Calculated properties

1. Sc4SSe3Te2, As substitutional on Te (As_Te) in a sheet, 1 out of 4: DFT (PBE) (remark: doubtful) E_vac − EF 5.6 eV
2. trigonal MgMnMo2N4 (No. 164), (11-20) face, 5.7 Å thick film: DFT (r2SCAN) E_vac − EF 4.1 eV
3. orthorhombic RbKS3 (No. 36), (100) face, 11.0 Å thick film: DFT (PBEsol) ionization potential 4.7 eV
4. rhombohedral Hf2CoCuGe2 (No. 160): DFT (PBEsol) (remark: doubtful) reciprocal of the direction-averaged inverse hole effective mass 1.007 m0
5. trigonal ZrSSe (No. 156), neutral S antisite on the Se site (S_Se), cell size N_atoms = 27: rev-vdW-DF2 avg. 1NN radial relaxation around the defect (+ outward, − inward) -0.024 angstrom, maximum atomic displacement in the host lattice 0.024 angstrom
6. rhombohedral InTe (No. 160): DFT-LDA (remark: doubtful: the gap is so narrow that the bands may be crossed or inverted) calculated minimum direct band gap 0.104 eV; vs experiment: InTe (tetragonal TlSe-type, I4/mcm): band gap 0.4 eV (77 K, scanning tunnelling spectroscopy)
7. monoclinic MgSiO3 (No. 12), Cl substitutional on O (Cl_O) (site 2 of 3), 1 out of 18: revPBE (remark: doubtful: it includes the strain energy of another functional's geometry) ΔE_sub 5.5 eV
8. WC-type NbN (P-6m2), under -0.5% of biaxial strain in the (0001) plane: DFT (PBE) DOS near EF (about ±0.4 eV) 0.121 states/eV per atom
9. Pa4S7O (P-43m): DFT-LDA DOS near EF (about ±0.4 eV) 1.825 states/eV per atom, DOS spin polarization near EF 30.61 %, largest on-site spin moment 0.638 Bohr magnetons
10. Ga2Al2N2AsP (Pm): MACE-MPA-0 (machine-learned potential) mean atomic volume 16 Å³/atom
11. hcp Cd (No. 194), (10-10) face, 12.7 Å thick film: DFT (PBEsol) mean nearest-neighbour distance 2.933 angstrom, film thickness measured between the outermost atomic centers 10.65 angstrom, shortest interatomic distance 2.933 angstrom
12. Ti2S3Se (Cm), sheet, 3 layers: DFT (r2SCAN) (remark: doubtful) conduction band minimum below the vacuum level 5.9 eV
13. orthorhombic LaAu (No. 63), (010) face, 5.7 Å thick film: DFT (r2SCAN) DOS near EF (about ±0.2 eV) 1.085 states/eV per atom
14. tetradymite-type Sb2SeTe2, neutral Sb vacancy (V_Sb), 35-atom supercell at +2% (0001) epitaxial strain: PBE+D3(BJ) avg. 1NN radial relaxation around the defect (+ outward, − inward) 0.030 angstrom, maximum atomic displacement in the host lattice 0.105 angstrom
15. rhombohedral CoNiGe2Si2 (No. 160), Al substitutional on Co (Al_Co), 1 out of 4: SevenNet-0 (machine-learned potential) ΔE_sub 1.7 eV
16. Ba2N (R-3m), (11-20) surface, 5.9 Å film: DFT (r2SCAN) E_vac − EF 2.1 eV
17. Ga3AlO6 (R3): DFT (PBE) calculated band gap 2.8 eV; vs experiment: Al0.5Ga1.5O3 (alloy, monoclinic beta, C2/m): band gap 5.15 eV (film, XPS energy loss onset)
18. MoN (P63/mmc), (11-20) surface, 4.2 Å film: DFT (PBEsol) E_vac − EF 4.1 eV; vs experiment: MoN (phase not stated): work function 5.33 eV (capacitor top electrode material)
19. monoclinic ZnTa2O6 (No. 5), (001) face, 17.5 Å thick film: HSE06@PBE calculated minimum direct band gap 5.893 eV; vs experiment: bulk ZnTa2O6 (Pbcn): band gap 4.36 eV
20. orthorhombic Co2Pt3CuAl6 (No. 25): DFT (r2SCAN) DOS near EF (about ±0.4 eV) 0.327 states/eV per atom
21. NaCl-type SnSe, (001) face, 9.1 Å thick film: hybrid DFT (HSE06) conduction band minimum below the vacuum level 3.7 eV; vs experiment: SnSe (orthorhombic (GeS-type, Pnma)): electron affinity 4.03 eV ((100) face, photoemission plus optical absorption)
22. rhombohedral In2Ga2SbP3 (No. 160): PET-MAD-S 1.6 (machine-learned potential) formation energy -0.3 eV per atom
23. monoclinic W2MoS3Se3 (No. 8): PET-OMAD-S+D3(BJ) (machine-learned potential) formation energy -0.8 eV per atom
24. rhombohedral Ca2N (No. 166), (11-20) face, 8.9 Å thick film: DFT (r2SCAN) (remark: doubtful: it includes the strain energy of another functional's geometry) surface energy per unit area 1.0 J m-2
25. trigonal HfSnO4 (No. 164), P substitutional on O (P_O) (next to 3 Sn), 1 out of 16: PBE+D3(BJ) unit-cell edge length a 3.244 angstrom, unit cell dimension c 9.758 angstrom, mean dopant-site bond length (CN = 3) 2.582 angstrom, ΔV/V (per-atom volumes) 7.432 %
26. rhombohedral NaNbO3 (No. 161): HSE06@PBE calculated minimum direct band gap 4.634 eV; vs experiment: NaNbO3 (Pbcm): smallest direct gap 4.45 eV (295 K, spectroscopic ellipsometry)
27. tetragonal ScInN2 (No. 123), (110) face, 9.1 Å thick film: hybrid DFT (HSE06) conduction band minimum below the vacuum level 3.3 eV
28. triclinic Cd12S10TeSe (No. 1): PET-MAD-S 1.6 (machine-learned potential) shear modulus (VRH average) 15.42 GPa, E_VRH 42.44 GPa, max. Γ phonon freq. (computed cell) 295.5 cm^-1, ΔE_mix vs. Cm Cd6S5Se and Cm Cd6S5Te 0.115 meV per atom, Poisson's ratio (Hill) 0.376, polycrystalline longitudinal sound velocity 3.969 km s⁻¹
29. alpha-CsReO4 (No. 141): DFT-LDA calculated minimum direct band gap 4.203 eV
30. tetragonal BaCuNiAs2 (No. 119), (100) face, 4.2 Å thick film: DFT (PBE) mean nearest-neighbour distance 2.493 angstrom, film thickness measured between the outermost atomic centers 4.291 angstrom, shortest interatomic distance 2.307 angstrom
31. cubic Na2PtH6 (No. 225), (111) face, 12.5 Å thick film: PET-OMAD-S+D3(BJ) (machine-learned potential) surface energy per unit area 0.4 J m-2
32. Fe2Ni, (10-10) film, about 10 Å thick ({211} on the underlying cubic axes), with Mn for the outermost Fe: PW91 DOS near EF (about ±0.2 eV) 1.100 states/eV per atom, DOS spin polarization near EF -61.38 %, largest on-site spin moment 3.616 Bohr magnetons